Calculated properties

We ran DFT-HSE06 on Ag3In (space group Pmmn) and found that its calculated Eg is 0.00 eV. We ran HSEsol on the (11-20) surface of CsAgSnCl6 (space group P312) (13.6 Å film) and found that its calculated Eg is 3.00 eV. We ran DFT-HSE06 on the (0001) trigonal Mg-Ir-Pd compound Mg6IrPd2 surface (space group P-3m1, No. 164) (8.5-Å-thick slab) and found that its calculated Eg is 0.00 eV. We ran DFT-r2SCAN on the (100) tetragonal Y-In-Sn compound Y2InSn2 surface (space group P4/mbm, No. 127) (3.9-Å-thick slab) and found that its calculated Eg is 0.00 eV. When monoclinic MoPAs (space group C2/m, No. 12) is calculated with DFT-HSE06, the calculated Eg is 0.00 eV. When the (100) tetragonal Ti-Cu compound TiCu4 surface (space group I4/m, No. 87) (11.6-Å-thick slab) is calculated with DFT-HSE06, the calculated Eg is 0.00 eV. When the (110) monoclinic Ca-Mg-Au-In compound CaMgAuIn surface (space group C2/m, No. 12) (4.1-Å-thick slab) is calculated with DFT-HSE06, the calculated Eg is 0.00 eV. When orthorhombic calcium cobalt nickel oxide Ca4CoNi3O4 (space group Fmmm, No. 69) is calculated with DFT-HSE06, the calculated Eg is 0.00 eV. When the (11-20) rhombohedral Mg-Rh-Au-Ag compound Mg4RhAu2Ag surface (space group R-3m, No. 166) (9.1-Å-thick slab) is calculated with DFT-HSE06, the calculated Eg is 0.00 eV. We ran DFT-HSE06 on BaCa3Ge2 (space group Pmc21) and found that its calculated Eg is 0.69 eV. We ran DFT-PBEsol on Cs2CoSeSF (space group P3m1) and found that its calculated Eg is 0.76 eV. When cubic Ta-Pd-Pt compound Ta6PdPt (space group Pm-3, No. 200) is calculated with DFT-HSE06, the calculated Eg is 0.00 eV. We ran r²SCAN+SOC on the (110) surface of TiNb2Mo (space group Fm-3m) (9.1 Å film) and found that its calculated Eg is 0.00 eV. We ran DFT-HSE06 on monoclinic Ge2TeS6 (space group C2/m, No. 12) and found that its calculated Eg is 0.53 eV. When a film, in (100) orientation, of indium selenide In8Se (thickness: approx. 11 Å) is calculated with HISS, the calculated Eg is 0.00 eV. When the (101) surface of Sc3CoCu2 (space group P4/mmm) (9.0 Å film) is calculated with PBEsol+DMFT, the calculated Eg is 0.00 eV. When monoclinic magnesium hafnium tantalum nitride Mg3Hf2TaN6 (space group C2/m, No. 12) is calculated with DFT-HSE06, the calculated Eg is 0.00 eV. We ran r²SCAN+D3(BJ)-ATM on orthorhombic yttrium aluminum nitride YAlN2 (space group Pna21, No. 33) and found that its calculated Eg is 2.77 eV. When the (010) monoclinic Ga3Al3Sb2PAs3 surface (space group Cm, No. 8) (12.3-Å-thick slab) is calculated with PBEsol+D3, the calculated Eg is 0.81 eV. We ran HSEsol+SOC on the (001) surface of Sc2IrO6 (space group P42/mnm) (4.7 Å film) and found that its calculated Eg is 0.00 eV. We ran DFT-HSE06 on a film, in (10-10) orientation, of Y-Ni-In compound Y3NiIn5 (around 13 Å in thickness, indices relative to the ordered structure's axes, outermost In exchanged for Tl) and found that its calculated Eg is 0.00 eV. We ran DFT-HSE06 on delta-TiH2 (space group Fm-3m, No. 225) and found that its calculated Eg is 0.00 eV. Experiment gives it a band gap of 0 eV (metallic, no gap). When Ta2SnO6 (space group C2/m) is calculated with HISS, the calculated Eg is 3.80 eV. We ran DFT-HSE06 on monoclinic titanium aluminum antimonide Ti4AlSb (space group C2/m, No. 12) and found that its calculated Eg is 0.00 eV. We ran DFT-r2SCAN on Cr4Rh4Ni5 (space group I4/m) and found that its calculated Eg is 0.00 eV. We ran DFT-HSE06 on a film, in (001) orientation, of Sr-Ni-Ga compound SrNi2Ga2 (around 9 Å in thickness, indices relative to the ordered structure's axes, outermost Ni exchanged for Rh) and found that its calculated Eg is 0.00 eV. We ran DFT-r2SCAN on tetragonal potassium oxide K2O (space group P42/mnm, No. 136) and found that its calculated Eg is 0.97 eV. When monoclinic Mg2Hg8SeS7Te2 (space group C2, No. 5) is calculated with DFT-r2SCAN, the calculated Eg is 0.00 eV. We ran r²SCAN+D3(BJ) on an ultrathin sheet of monoclinic HfTiSe2Te2 (space group Cm, No. 8) (2-layer slab) and found that its calculated Eg is 0.00 eV. We ran DFT-PBEsol on Cu2ZnSnS4 (space group Pmc21) and found that its calculated Eg is 0.00 eV. When orthorhombic CdZn4S3Te2 (space group Imm2, No. 44) is calculated with HISS+SOC, the calculated Eg is 1.91 eV. When the (110) tetragonal Ta-Au compound Ta8Au surface (space group I4/mmm, No. 139) (20.4-Å-thick slab) is calculated with DFT-r2SCAN, the calculated Eg is 0.00 eV.